{"compound": "monoclinic Rb4HClBr2", "space_group": "P2/m, #10", "method": "HSE06", "computed minimum vertical band gap [eV]": 4.845}
{"compound": "monoclinic YAlN2", "space_group": "C2/m, #12", "method": "rev-vdW-DF2", "computed minimum vertical band gap [eV]": 1.592}
{"compound": "tetragonal ordered Mg0.5Cd0.5O", "space_group": "P4/mmm, #123", "method": "PBEsol", "computed minimum vertical band gap [eV]": 1.999}
{"compound": "triclinic Sn2TiGe3Se12", "space_group": "P1, #1", "system": "keeping the Sn2SiGe3Se12 lattice", "method": "TPSSh", "computed minimum vertical band gap [eV]": 1.683}
{"compound": "triclinic ordered ZrMo1.5W0.5O8", "space_group": "P1, #1", "system": "(001) plane strained biaxially by -0.5%", "method": "PBEsol", "computed minimum vertical band gap [eV]": 3.013}
{"compound": "orthorhombic Ga2B4N3As3", "space_group": "Amm2, #38", "method": "r2SCAN", "computed minimum vertical band gap [eV]": 1.261}
{"compound": "trigonal GeSi5", "space_group": "P3m1, #156", "system": "-2.4% uniaxial strain parallel to [11-20]", "method": "B3LYP", "computed minimum vertical band gap [eV]": 2.020}
{"compound": "AlH3", "space_group": "R-3c", "system": "at 20 GPa", "observed": "AlH3 (R-3c) at ambient pressure: optical gap = 3.72 eV (powder, UV-vis diffuse reflectance absorption edge)", "method": "GW (G0W0 from PBEsol)", "computed minimum vertical band gap [eV]": 5.244}